Experimentally, unstrained Sn (beta-Sn, body-centred tetragonal, I41/amd) has a highest zone-centre phonon of 125.1 cm⁻¹ (300 K, Raman scattering). At the r²SCAN level, β-tin (I4₁/amd, No. 141) (+1.5% isotropic strain within the (001) plane) (remark: without LO-TO splitting) shows a highest zone-center phonon frequency of 115 cm-1.
At the WC level, Pb₂CdTe₃ (P-3m1, No. 164) (remark: without LO-TO splitting) shows a highest zone-center phonon frequency of 120 cm-1.
At the GFN1-xTB (tight binding) level, Al₂GaP₂As (I-4m2, No. 119) (remark: without LO-TO splitting) shows a highest zone-center phonon frequency of 400 cm-1.
At the GGA-PBEsol level, Hf2Pd (I4/mmm) (+1% biaxial strain in the (001) plane, other dimensions held) (remark: without LO-TO splitting) shows a highest zone-center phonon frequency of 169 cm-1.